[PET-OMat-S (machine-learned potential)] Pb1 S1 Se2 Zn2 (#164): average volume per atom = 21.6 A^3/atom
[PBEsol] Mg2 O6 Sn1 Zr1 (#225): average volume per atom = 13.1 A^3/atom
[PBEsol] TiIrCoAl (Pmmm): average volume per atom = 13.2 A^3/atom
[PET-OMat-S (machine-learned potential)] rock-salt lutetium monoselenide (#225): average volume per atom = 22.4 A^3/atom; vs measured: volume 21.67 Å³/atom (diffraction)